[GGA-PBEsol] Rh2CuAl5 in Pm: formation energy = -0.5 eV atom⁻¹
[LDA] AuGaBr4 in Cmmm: wavenumber of the lowest-lying optical phonon at the Brillouin zone centre (negative if imaginary) = -35.42 cm⁻¹
[SevenNet-l3i5+D3(BJ) (machine-learned potential)] N₅Sc₄Y in C2/m, No. 12: compression modulus = 193 GPa
[SevenNet-l3i5 (machine-learned potential)] As₃LaO₉ in C222₁, No. 20: formation energy = -1.7 eV atom⁻¹
[r²SCAN] MnP-type platinum monogermanide: atomic volume = 16 A^3/atom [lab value: volume 16.08 Å³/atom (diffraction)]
[PET-OMat-S (machine-learned potential)] AgIn in P4/mmm, No. 123, (001) biaxial strain, ε_∥ = +3.6%, ε_⊥ = 0 (remark: without LO-TO splitting): highest-frequency Γ mode without LO–TO splitting = 98 cm⁻¹
[GGA-PBE] CeGa₆Pd in P4/mmm, No. 123: formation energy = -0.5 eV atom⁻¹
[PBE+D3(BJ)] PtSO in R3m: ρ = 8.002 g cm⁻³, mean nearest-neighbour (NN) spacing = 2.209 angstrom, a-axis length = 3.347 angstrom, Pt-site bond length averaged over the 6 nearest neighbours = 2.227 angstrom
[GGA-PBE] YFeS3 in Pm-3m: electronic density of states near the Fermi level (within about 0.2 eV) = 0.797 states/eV per atom, spin polarization ratio near the Fermi energy = -68.84 %
[GGA-PBE] rock-salt RbI in Fm-3m (remark: without LO-TO splitting): highest-frequency Γ mode without LO–TO splitting = 65 cm⁻¹ [lab value: RbI (Fm-3m): highest zone-centre phonon 76 cm⁻¹ (film, far-infrared transmission)]
[PBE+D3(BJ)] MoS₃TaTe in P3m1, No. 156: formation energy = -0.9 eV atom⁻¹
[GGA-PBEsol] KLiN₂Sn in P4̄m2, No. 115, (100)-plane biaxial strain: -0.5%: calculated band gap = 0.6 eV